Simulation summary

AlGaZnS4 (I-4); r²SCAN+rVV10; volume: 20.6 Å³/atom
HfLi2TeO6 (R3); r2SCAN; formation energy: -2.33 eV/atom
Ga2Sc7Te2 (Imm2); PBEsol; formation energy: -0.75 eV/atom
Mn2FeTaO6 (R3); r²SCAN+U; shear modulus: 76 GPa; Young's modulus: 200 GPa
Cu2LiF5 (Cmcm); r2SCAN; largest atomic moment: 0.74 μB; magnetisation: 0.00 T; lead of parallel spins over the best other order: -32 meV per magnetic atom
MnLa2BaO5 (P4/mbm); r2SCAN; volume: 15.9 Å³/atom
Au5Sn7 (C2/m); r²SCAN+rVV10; formation energy: -0.06 eV/atom
Al2Ca3Si2 (Immm); r2SCAN; volume: 24.5 Å³/atom [measured: volume 23.85 Å³/atom (diffraction)]
TaInS2 (P-6m2); r2SCAN; calculated band gap: 0.00 eV
La2FeCrO6 (P21/c); r²SCAN+U (on a learned potential's structures, which DFT didn't relax again where its forces were small, with any size correction from that potential's own relaxations); migration barrier for O by vacancies in all three directions: 0.89 eV
CuNiO2 (C2/m); r²SCAN+U; bulk modulus: 178 GPa
Ba3GeO4 (Pmn21); r2SCAN; energy of a vacancy of O in a face: 4.52 eV
magnesium heptaboride (Imma), sodium at the magnesium position; r²SCAN, against HSE06's band edges; defect's deepest level, from the nearer band edge: 0.79 eV; defect's acceptor level, above the valence-band top: 0.79 eV; defect's classical barrier to capture: 0.41 eV; peak energy of the acceptor's emission: 0.89 eV
BaMn2P2 (I4/mmm); HSE06; calculated least direct gap: 1.22 eV
Cs3GeSe3 (C2/c), (111) slab; r²SCAN+rVV10; surface energy: 0.30 J/m2
NbZrO4 (C2/m); HSE06; calculated least direct gap: 1.36 eV
K2NiF4-type dicalcium silicate (I4/mmm); an optimally tuned hybrid; calculated band gap: 7.37 eV
Ba2S3 (I41md); evGW0; calculated band gap: 3.63 eV
SrV2O6 (Pnma); HSE06; calculated least direct gap: 4.53 eV; density: 4.17 g/cm³; energy above competing phases: 22 meV/atom
TiLaKO4 (P4/nmm); r2SCAN; volume: 14.2 Å³/atom [measured: volume 14.20 Å³/atom (298 K, diffraction)]
Ti2C (R-3m), no spin; r2SCAN; density: 4.52 g/cm³; cohesive energy: 6.39 eV/atom; states at Fermi level: 0.671 per eV per atom
CaPbTi2O6 (Amm2); r²SCAN+U; bulk modulus: 90 GPa
MnNi7 (Fm-3m), (111) surface; the study of adsorption in BEEF-vdW (on RPBE's structures); spread of the adsorption energy of O over BEEF-vdW's ensemble: 0.22 eV
xanthiosite (nickel arsenate) (P21/c); r²SCAN+U; calculated least direct gap: 3.23 eV